Formula & Space group & Case & Theory & Remark & Result & expt. \\
\hline
Cd$_3$SbI$_3$ & #6 & - & BLYP & - & volume 46.9 Å³/atom & - \\
Ni$_4$CuAl$_3$ & #47 & - & PBEsol & doubtful: it relaxed to a cell whose proportions differ from the given one's by over 8% & bulk modulus 179 GPa & - \\
PtCu$_5$ & #123 & - & LDA & - & energy of formation -0.03 eV/atom & - \\
W2Ta3C5 & R-3m & - & PET-OMAD-S (machine-learned potential) & - & lowest optical phonon at the zone centre (negative if imaginary) 57.23 cm⁻¹ & - \\
Ti$_2$WAl$_3$ & #65 & - & mBEEF & - & density of states within about 0.2 eV of the Fermi level 0.665 states/eV per atom & - \\
HfAuZn4 & P6/mmm & - & OFR2 & - & density of states within about 0.2 eV of the Fermi level 0.349 states/eV per atom & - \\
ZrPtSe$_2$Te$_2$ & #164 & - & HSE06+D3(BJ) & - & density of states within about 0.2 eV of the Fermi level 0.171 states/eV per atom & - \\
Ca$_4$Ni$_4$Si$_3$Ge & #146 & - & r2SCAN & - & energy of formation -0.58 eV/atom & - \\
Rb$_2$CuAgHfTe$_4$ & #21 & P = 3 GPa & HSE06 & - & longest distance from Te to its first shell of neighbours 2.777 Å; change in volume -10.82 % & - \\
Heusler Co2MnGa & Fm-3m & +3.6% biaxial strain in the (001) plane & PBEsol & - & volume 11.5 Å³/atom & - \\
YSb & P4/mmm & - & OFR2 & - & density of states within about 0.2 eV of the Fermi level 0.728 states/eV per atom; mean Fermi velocity 3.547 10⁵ m/s & - \\
YNbSe$_4$ & #15 & +2.25% (100) biaxial strain & MACE-MPA-0 (machine-learned potential) & - & energy relative to the unstrained cell 5.227 meV/atom; mean in-plane stress, positive in tension 1.480 GPa & - \\
C$_2$Br$_4$ & #14 & P = 2 GPa & HSE06+D3 & - & mean electron mass 1.43 m_e & - \\
Pb$_3$Te$_2$Br$_2$ & #12 & - & r2SCAN & - & shortest distance from Pb to its first shell of neighbours 3.047 Å; longest distance from Pb to its first shell of neighbours 3.341 Å & - \\
TaMo$_3$Ir$_2$Co$_2$ & #42 & - & r2SCAN & - & energy of formation -0.13 eV/atom & - \\
LaCoSi$_2$ & #63 & - & PBEsol & - & density 6.059 g/cm³; mean distance to the nearest neighbour 2.503 Å; lattice constant a 4.105 Å; lattice constant b 16.93 Å; lattice constant c 4.006 Å; mean distance from the Co site to its 4 nearest neighbours 2.288 Å & - \\
hexagonal zinc telluride & #186 & - & PBEsol & - & hole mass (harmonic mean over directions) 0.225 m_e; shear modulus (Hill average) 23.71 GPa; Young's modulus (Hill average) 61.52 GPa; elastic constant C11 84.76 GPa; elastic constant C12 37.87 GPa & ZnTe (F-43m): shear modulus 23.4 GPa, Young's modulus 61.1 GPa; ZnTe (zincblende, F-43m): hole mass 0.6 m_e \\
Ti$_2$BAs & #63 & - & r2SCAN & - & density of states within about 0.2 eV of the Fermi level 0.430 states/eV per atom & - \\
Sr$_2$TeBr$_2$ & #166 & - & HSE06+BSE & - & binding energy of the lowest direct exciton 0.477 eV; energy of the lowest bright exciton 3.463 eV; refractive index at 589 nm with excitons 2.249 & - \\
ErAgTe$_2$ & #113 & P = 2 GPa & r2SCAN & - & net moment 0.75 μB/atom & - \\
CaFe$_2$B$_2$ & #139 & - & r2SCAN & - & density of states within about 0.4 eV of the Fermi level 0.457 states/eV per atom; shear modulus (Hill average) 66.06 GPa; Young's modulus (Hill average) 160.7 GPa; highest zone-centre vibration of the computed cell 624.4 cm⁻¹; largest spin moment on one atom 1.292 μB; orbital moment of the most magnetic element 0.019 μB & - \\
Sr3Bi2Se6 & R-3m & -2.4% uniaxial strain along [1-100] & r2SCAN+D3(BJ) & - & lattice constant a 4.227 Å; lattice constant c 61.94 Å; density 5.913 g/cm³; mean distance to the nearest neighbour 2.989 Å; shortest distance from Se to its first shell of neighbours 2.855 Å; longest distance from Se to its first shell of neighbours 3.125 Å & - \\
PuPt2 & Fd-3m & - & LDA (VWN) & - & net moment 1.71 μB/atom & - \\
AlBNP & #12 & - & rev-vdW-DF2 & - & volume 12.8 Å³/atom & - \\